{"formula": "LaCuOSe", "sg": "P4/nmm", "case": "-1.6% biaxial strain in the (001) plane", "xc": "DFT (PBEsol)", "a-axis length [Å]": 3.952, "c lattice constant [Å]": 8.808, "ρ [g/cm3]": 7.179, "average nearest-neighbour interatomic distance [Å]": 2.410, "shortest Cu–X distance (X in the first shell) [Å]": 2.477, "largest Cu–ligand distance in the first coordination shell [Å]": 2.477, "measured": "unstrained LaCuOSe (P4/nmm): a = 4.067, c = 8.797 Å (powder, X-ray diffraction)"}
{"formula": "TaMoC2", "sg": "P-3m1, no. 164", "xc": "MACE-MPA-0 (machine-learned potential)", "heat of formation [eV per atom]": -0.19}
{"formula": "ReMo2WS8", "sg": "Imm2, no. 44", "case": "+0.8% biaxial strain in the (010) plane", "xc": "PBE+D3(BJ)", "largest Mo–ligand distance in the first coordination shell [Å]": 2.405, "ε_zz (z normal to the (010) plane) [%]": -0.344}
{"formula": "AlGa2N3", "sg": "P3m1, no. 156", "xc": "DFT (PBEsol)", "calculated E_g [eV]": 2.30, "measured": "AlGa2N3 (alloy, P63mc): band gap 4.09 eV (film, photoluminescence peak)"}
{"formula": "ZrTi2PbO6", "sg": "P4/mmm, no. 123", "xc": "WC", "remark": "doubtful: it includes the strain energy of another functional's geometry", "heat of formation [eV per atom]": -2.67}
{"formula": "Hf2TiNbN4", "sg": "P2/m", "xc": "r2SCAN meta-GGA", "density of states within about 0.4 eV of the Fermi energy [states/eV per atom]": 0.354}
{"formula": "CoRu", "sg": "R-3m", "xc": "DFT (PBEsol)", "remark": "not the ground state", "cell volume per atom [Å^3/atom]": 11.9}
{"formula": "Ta4ZrC5", "sg": "R-3m, no. 166", "case": "-3% biaxial strain in the (0001) plane", "xc": "r2SCAN meta-GGA", "density of states within about 0.2 eV of the Fermi energy [states/eV per atom]": 0.258}
{"formula": "tin disulfide", "sg": "I4/m, no. 87", "case": "+0.75% uniaxial strain along [001]", "xc": "SevenNet-0 (machine-learned potential)", "energy difference ΔE with respect to the unstrained lattice [meV/atom]": 0.227, "uniaxial stress σ (positive in tension) [GPa]": 0.337}
{"formula": "ZnHgMgTe3", "sg": "Cm, no. 8", "xc": "SevenNet-0 (machine-learned potential)", "Hill shear modulus [GPa]": 11.73, "VRH Young's modulus [GPa]": 31.78, "highest zone-center phonon frequency of the computed cell [cm^-1]": 256.4, "energy measured from that of the P3m1 ordering with an unlike-pair fraction of 33% [meV/atom]": 3.236}
{"formula": "ordered WGe0.5Si1.5", "sg": "Amm2, no. 38", "case": "-2.25% biaxial strain in the (001) plane", "xc": "DFT (PBEsol)", "largest Si–ligand distance in the first coordination shell [Å]": 2.728, "ε_zz (z normal to the (001) plane) [%]": 1.012}
{"formula": "CoFeB", "sg": "Pbcm, no. 57", "xc": "LAK", "density of states within about 0.4 eV of the Fermi energy [states/eV per atom]": 0.481, "spin polarisation in the vicinity of the Fermi level [%]": -47.21, "largest local spin magnetic moment μ_spin [μ_B]": 2.642}
{"formula": "Nb3Si3C5", "sg": "Cm, no. 8", "xc": "PET-OMat-S (machine-learned potential)", "incompressibility [GPa]": 210}
{"formula": "Al6InP2Sb5", "sg": "R3m, no. 160", "xc": "MACE-MPA-0 (machine-learned potential)", "Hill shear modulus [GPa]": 24.36, "VRH Young's modulus [GPa]": 64.12, "elastic modulus C11 [GPa]": 92.94, "elastic modulus C12 [GPa]": 39.72, "elastic modulus C13 [GPa]": 37.64, "elastic modulus C33 [GPa]": 107.3}
{"formula": "YScTa2O8", "sg": "C2", "case": "+4.5% shear strain between [100] and [010]", "xc": "DFT-LDA", "average nearest-neighbour interatomic distance [Å]": 1.946, "shortest O–X distance (X in the first shell) [Å]": 1.861, "largest O–ligand distance in the first coordination shell [Å]": 1.958}
{"formula": "Ti2HfBa3O9", "sg": "Pmm2, no. 25", "case": "+2.4% biaxial strain in the (100) plane, other dimensions held", "xc": "r2SCAN meta-GGA", "calculated direct band gap [eV]": 2.957}